Lu2Hf2O7 in Cm
functional: a learned potential, on a structure that the potential relaxed and DFT didn't
mean atomic volume of the structure optimised with a machine-learned potential and not with DFT: 12.25 A^3/atom
energy of formation ΔE_f from a machine-learned interatomic potential at the geometry optimized with that potential rather than DFT: -3.937 eV atom⁻¹
ΔE_MLIP vs. competing phases (MLIP-relaxed, not DFT-relaxed): 38 meV/atom

Y5Sc2Pt2 in C2/c, No. 15
functional: a learned potential, on a structure that the potential relaxed and DFT didn't
mean atomic volume of the structure optimised with a machine-learned potential and not with DFT: 26.27 A^3/atom
energy of formation ΔE_f from a machine-learned interatomic potential at the geometry optimized with that potential rather than DFT: -0.601 eV atom⁻¹
ΔE_MLIP vs. competing phases (MLIP-relaxed, not DFT-relaxed): 66 meV/atom

Bi4Mn6O19 in I23, No. 197
functional: a learned potential, on a structure that the potential relaxed and DFT didn't
mean atomic volume of the structure optimised with a machine-learned potential and not with DFT: 10.95 A^3/atom
energy of formation ΔE_f from a machine-learned interatomic potential at the geometry optimized with that potential rather than DFT: -1.522 eV atom⁻¹
ΔE_MLIP vs. competing phases (MLIP-relaxed, not DFT-relaxed): 72 meV/atom

La2Si2O7 in P21/c, No. 14
functional: a learned potential, on a structure that the potential relaxed and DFT didn't
mean atomic volume of the structure optimised with a machine-learned potential and not with DFT: 12.81 A^3/atom
energy of formation ΔE_f from a machine-learned interatomic potential at the geometry optimized with that potential rather than DFT: -3.626 eV atom⁻¹
ΔE_MLIP vs. competing phases (MLIP-relaxed, not DFT-relaxed): -52 meV/atom
measured: La2Si2O7 (P-1): volume 13.17 Å³/atom (diffraction)